Computed values

## cadmium thiochromite in I4_1/amd, Ga-for-Cd substitution, 1 in every 4 substituted
DFT-PBE results
remark: doubtful: the moment doesn't fit the electron count, so bands are partly filled on this k-mesh
net spin magnetisation per cell: 23.53 Bohr magnetons
maximum local spin moment: 2.899 Bohr magnetons

## β-plumbous oxide in Pbcm
DFT (r2SCAN) results
remark: doubtful: it includes the strain energy of another functional's geometry
formation energy per atom: -1.33 eV atom⁻¹
expt.: formation enthalpy = -217.3 kJ/mol (at 298 K)

## L21 NbFe2Al, neutral vacancy on the Nb sublattice, 32-atom simulation cell, with respect to the elemental phases
SevenNet-0 (machine-learned potential) results
energy of formation: 3.76 eV

## Ga2AsI in Cm, freestanding sheet, 2-layer stack
DFT (r2SCAN) results
remark: doubtful
work function Φ: 4.41 eV